| formula | symmetry | theory | result | experiment |
|---|---|---|---|---|
| MgAl2O4 spinel | Fd-3m | optB88-vdW | orientation-averaged shear modulus G 101 GPa; polycrystalline Young's modulus E 256 GPa; isotropic Poisson's ratio 0.272; C11 265 GPa; C12 149 GPa; C13 149 GPa | shear modulus 106 GPa (294 K, impulse excitation of vibration), Young's modulus 275 GPa (spinel), Poisson's ratio 0.26 (spinel, polycrystal), C11 282.1 GPa (spinel, single crystal, 298 K, adiabatic, natural crystal disordered by heating, 23% inversion, resonance), C12 155.4 GPa (spinel, single crystal, 298 K, adiabatic, synthetic crystal, ultrasonic pulse-echo-overlap) |
| zinc-blende AlP | F-43m | optB88-vdW | orientation-averaged shear modulus G 48.4 GPa; polycrystalline Young's modulus E 122 GPa; isotropic Poisson's ratio 0.257; C11 127 GPa; C12 61.7 GPa; C13 61.7 GPa | - |
| perovskite OsNaO3 | - | optB86b-vdW | orientation-averaged shear modulus G 91.8 GPa; polycrystalline Young's modulus E 231 GPa; isotropic Poisson's ratio 0.259; C11 283 GPa; C12 72.2 GPa; C13 147 GPa | - |
| C15 Fe2Zr | #227 | PBE | orientation-averaged shear modulus G 71.7 GPa; polycrystalline Young's modulus E 186 GPa; isotropic Poisson's ratio 0.296; C11 227 GPa; C12 114 GPa; C13 114 GPa | shear modulus 73.9 GPa (polycrystal, sound velocities), Young's modulus 186 GPa (polycrystal, sound velocities), Poisson's ratio 0.26 (polycrystal, derived from the sound-velocity E and G of Okada et al.) |
| FeOCl | Pmmn | r2SCAN | orientation-averaged shear modulus G 19.5 GPa; polycrystalline Young's modulus E 49.0 GPa; isotropic Poisson's ratio 0.253; C12 51.9 GPa; C13 7.7 GPa; C33 18.5 GPa | - |
| Cs2KMnF6 | Fm-3m | MS2 | orientation-averaged shear modulus G 18.0 GPa; polycrystalline Young's modulus E 46.3 GPa; isotropic Poisson's ratio 0.290 | - |
| NdPO4 | P21/c | r2SCAN+D4 | orientation-averaged shear modulus G 64.1 GPa; polycrystalline Young's modulus E 165 GPa; isotropic Poisson's ratio 0.288; C11 279 GPa; C12 73.7 GPa; C13 76.9 GPa | shear modulus 61 GPa (monazite), Young's modulus 157 GPa (monazite) |
| Ca4GdO(BO3)3 | Cm | LDA | orientation-averaged shear modulus G 42.2 GPa; polycrystalline Young's modulus E 113 GPa; isotropic Poisson's ratio 0.337; C11 181 GPa; C12 76.7 GPa; C13 94.3 GPa | - |
| L12 trinickel silicide | - | AM05 | orientation-averaged shear modulus G 120 GPa; polycrystalline Young's modulus E 309 GPa; isotropic Poisson's ratio 0.289; C11 355 GPa; C12 190 GPa; C13 190 GPa | Young's modulus 139.3 GPa |
| orthorhombic lead hafnium oxide | #55 | r2SCAN0 | orientation-averaged shear modulus G 83.0 GPa; polycrystalline Young's modulus E 208 GPa; isotropic Poisson's ratio 0.250; C11 205 GPa; C12 86.9 GPa; C13 65.4 GPa | - |
| alpha-Fe2O3 | R-3c | rev-vdW-DF2 | orientation-averaged shear modulus G 74.1 GPa; polycrystalline Young's modulus E 195 GPa; isotropic Poisson's ratio 0.314; C11 288 GPa; C12 133 GPa; C13 115 GPa | shear modulus 92.8 GPa (hematite, 298 K), Young's modulus 275 GPa (hematite), Poisson's ratio 0.308 (hematite, polycrystal, 298 K, ultrasonic interferometry), C11 355.9 GPa (single crystal, 298 K, ultrasonic) |
| 211 MAX phase AlTa2C | - | PBE | orientation-averaged shear modulus G 124 GPa; polycrystalline Young's modulus E 306 GPa; isotropic Poisson's ratio 0.238; C11 341 GPa; C12 116 GPa; C13 128 GPa | shear modulus 121 GPa (polycrystal, experiment), Young's modulus 292 GPa (211 MAX phase), Poisson's ratio 0.2 (211 MAX phase) |
| ferroelectric LN | - | PBE+D3 | orientation-averaged shear modulus G 63.4 GPa; polycrystalline Young's modulus E 161 GPa; isotropic Poisson's ratio 0.268; C11 202 GPa; C12 66.1 GPa; C13 68.7 GPa | shear modulus 66.2 GPa (trigonal, single crystal, 293 K, Hill average of single-crystal constants, adiabatic, resonance), Young's modulus 170 GPa, Poisson's ratio 0.25, C11 203 GPa (trigonal, 298 K), C12 53 GPa (single crystal), C13 75 GPa (trigonal, single crystal, 293 K, ultrasonic) |
| lithium fluoride (LiF) | #225 | PBEsol | orientation-averaged shear modulus G 52.0 GPa; polycrystalline Young's modulus E 126 GPa; isotropic Poisson's ratio 0.209; C11 126 GPa; C12 45.4 GPa; C13 45.4 GPa | shear modulus 48.5 GPa, Young's modulus 110 GPa, Poisson's ratio 0.225, C11 113.6 GPa (295 K), C12 47.7 GPa (single crystal, 298 K, adiabatic) |
| wurtzite BeO | P63mc | RPBE | orientation-averaged shear modulus G 149 GPa; polycrystalline Young's modulus E 357 GPa; isotropic Poisson's ratio 0.200; C11 410 GPa; C12 108 GPa; C13 77.7 GPa | shear modulus 162 GPa (bromellite, isotropic average), Young's modulus 400 GPa (ceramic, hot-pressed), Poisson's ratio 0.26 (ceramic, 99.5% BeO), C11 460.6 GPa (single crystal, 300 K), C12 127 GPa (bromellite), C13 88.48 GPa (wurtzite, single crystal, 298 K, adiabatic) |
| hcp cadmium metal | - | r2SCAN+rVV10 | orientation-averaged shear modulus G 26.4 GPa; polycrystalline Young's modulus E 68.3 GPa; isotropic Poisson's ratio 0.292; C11 136 GPa; C12 50.8 GPa; C13 37.4 GPa | shear modulus 24 GPa (polycrystal, cast block, average over directions, torsion), Young's modulus 49.9 GPa (polycrystal, 291 K, cast, static or longitudinal vibrations), Poisson's ratio 0.29 (hexagonal, polycrystal, derived from measured elastic moduli), C11 114.5 GPa (single crystal, 300 K), C12 40 GPa (hexagonal, single crystal, 298 K, adiabatic), C13 40.53 GPa (hcp, single crystal, 300 K, adiabatic) |
| B2 caesium iodide | - | revTPSS | orientation-averaged shear modulus G 6.85 GPa; polycrystalline Young's modulus E 16.8 GPa; isotropic Poisson's ratio 0.227; C11 21.9 GPa; C12 4.4 GPa; C13 4.4 GPa | shear modulus 7.3 GPa (CsCl type), Young's modulus 18 GPa (cubic, polycrystal, 293 K), Poisson's ratio 0.27 (cubic, 293 K, polycrystalline average calculated from single-crystal elastic data), C11 24.6 GPa (300 K), C12 6.61 GPa (CsCl type, single crystal, 298 K, adiabatic) |
| Cu3SbSe4 | #121 | PBE | orientation-averaged shear modulus G 20.4 GPa; polycrystalline Young's modulus E 54.7 GPa; isotropic Poisson's ratio 0.344; C11 76.7 GPa; C12 49.8 GPa; C13 49.4 GPa | shear modulus 19 GPa (298 K), Young's modulus 53 GPa (298 K), Poisson's ratio 0.3 (polycrystal, 96.6% dense, 295 K, from measured sound velocities) |
| Mn2Al3Si3O14H3 | #11 | r2SCAN | orientation-averaged shear modulus G 83.1 GPa; polycrystalline Young's modulus E 209 GPa; isotropic Poisson's ratio 0.258; C11 230 GPa; C12 94.1 GPa; C13 86.2 GPa | - |
| spinel-type mercuric potassium cyanide | - | LAK | orientation-averaged shear modulus G 2.34 GPa; polycrystalline Young's modulus E 6.78 GPa; isotropic Poisson's ratio 0.449; C11 26.0 GPa; C12 20.2 GPa; C13 20.2 GPa | - |
| δ′-LiAl3 | Pm-3m | HSE06+D3 | orientation-averaged shear modulus G 55.6 GPa; polycrystalline Young's modulus E 134 GPa; isotropic Poisson's ratio 0.209; C11 167 GPa; C12 32.0 GPa; C13 32.0 GPa | - |
| NaMgF3 | Pnma | HSEsol | orientation-averaged shear modulus G 46.8 GPa; polycrystalline Young's modulus E 117 GPa; isotropic Poisson's ratio 0.248; C11 148 GPa; C12 43.5 GPa; C13 54.6 GPa | shear modulus 46.7 GPa (perovskite, 298 K, Voigt-Reuss-Hill average) |
| rock-salt AgCl | Fm-3m | BLYP | orientation-averaged shear modulus G 6.02 GPa; polycrystalline Young's modulus E 17.1 GPa; isotropic Poisson's ratio 0.418; C11 39.8 GPa; C12 32.5 GPa; C13 32.5 GPa | shear modulus 7.1 GPa, Young's modulus 20 GPa, Poisson's ratio 0.414 (isotropic average of measured elastic constants), C11 60.5 GPa (single crystal), C12 36.1 GPa (single crystal) |
| CDP (CsH2PO4) | #11 | MS2 | orientation-averaged shear modulus G 10.1 GPa; polycrystalline Young's modulus E 26.3 GPa; isotropic Poisson's ratio 0.304; C11 78.7 GPa; C12 9.9 GPa; C13 9.1 GPa | - |
| zinc-blende ZnS | - | revTPSS | orientation-averaged shear modulus G 31.4 GPa; polycrystalline Young's modulus E 82.3 GPa; isotropic Poisson's ratio 0.311; C11 97.5 GPa; C12 60.0 GPa; C13 60.0 GPa | shear modulus 33 GPa (cubic, 293 K, polycrystal average from single-crystal data), Young's modulus 74.5 GPa (Cleartran grade), Poisson's ratio 0.29 (sphalerite, CVD material), C11 107.9 GPa (cubic, single crystal, 298 K), C12 66.64 GPa (cubic, single crystal, 77 K, constant E) |
| zinc-blende ZnTe | - | LDA | orientation-averaged shear modulus G 26.2 GPa; polycrystalline Young's modulus E 68.0 GPa; isotropic Poisson's ratio 0.295; C11 78.0 GPa; C12 44.0 GPa; C13 44.0 GPa | shear modulus 23.5 GPa, Young's modulus 60 GPa (polycrystal, 298 K), Poisson's ratio 0.3 (isotropic average of measured elastic constants), C11 71.34 GPa (cubic, single crystal, 298 K), C12 40.78 GPa (cubic, single crystal, 298 K) |
| alpha-strontium orthophosphate | - | revPBE+D3 | orientation-averaged shear modulus G 45.5 GPa; polycrystalline Young's modulus E 116 GPa; isotropic Poisson's ratio 0.279; C11 146 GPa; C12 58.8 GPa; C13 48.6 GPa | - |
| pyrochlore yttrium dititanate | #227 | revTPSS | orientation-averaged shear modulus G 105 GPa; polycrystalline Young's modulus E 267 GPa; isotropic Poisson's ratio 0.270; C11 342 GPa; C12 119 GPa; C13 119 GPa | C11 329.5 GPa (single crystal, resonant ultrasound spectroscopy) |
| beta-iron monoboride | #62 | rev-vdW-DF2 | orientation-averaged shear modulus G 139 GPa; polycrystalline Young's modulus E 360 GPa; isotropic Poisson's ratio 0.298; C11 380 GPa; C12 258 GPa; C13 195 GPa | Young's modulus 343 GPa (298 K), Poisson's ratio 0.15 |
| alpha-manganese(II) orthosilicate | - | r2SCAN | orientation-averaged shear modulus G 50.7 GPa; polycrystalline Young's modulus E 135 GPa; isotropic Poisson's ratio 0.328; C11 163 GPa; C12 94.3 GPa; C13 87.7 GPa | shear modulus 54 GPa (olivine, single crystal, 298 K, isotropic average), Poisson's ratio 0.314 (olivine, single crystal, 298 K, Hill average of single-crystal constants, resonance) |
| C15 yttrium dialuminide | - | PBEsol | orientation-averaged shear modulus G 64.9 GPa; polycrystalline Young's modulus E 155 GPa; isotropic Poisson's ratio 0.195; C11 182 GPa; C12 35.8 GPa; C13 35.8 GPa | C11 171 GPa |
| caesium thiocyanate (CsSCN) | #62 | rev-vdW-DF2 | orientation-averaged shear modulus G 5.41 GPa; polycrystalline Young's modulus E 14.5 GPa; isotropic Poisson's ratio 0.337; C11 19.9 GPa; C12 7.4 GPa; C13 16.4 GPa | - |